sodium octafluoroprotactinate (Na₃PaF₈) (I4/mmm), neutral interstitial protactinium (Paᵢ), 24 atoms/cell
functional: DFT (PBEsol)
net spin moment of the cell: 3 μB

WV₃O₈ (Pmmm)
functional: DFT (PBE)
energy of formation: -2.26 eV per atom

Ta₂AsPO₁₀ (C2)
functional: MACE-MPA-0 (machine-learned potential)
volume: 14.1 Å³ per atom

ε-InSe (P-6m2), sheet, 2 layers
functional: DFT-LDA
electron affinity: 4.97 eV
lab value: InSe (layered, R3m): electron affinity 4.45 eV (few layers)

Hf₄PtCd (C2/m), (100) slab, d_slab = 11.3 Å
functional: DFT (r2SCAN)
work function: 4.33 eV

ThCd3 (P63/mmc), (0001) surface, 4.9 Å film
functional: DFT (PBEsol)
surface energy: 1.03 J/m²

Ni2GeSi (P21/m)
functional: DFT (PBE)
shortest distance between two atoms: 2.287 Å

beta-MgPd₃, substitutional cerium impurity at the magnesium site (CeMg), 11.1% Ce-doped
functional: DFT-LDA
density of states within about 0.4 eV of the Fermi level: 0.824 states/eV per atom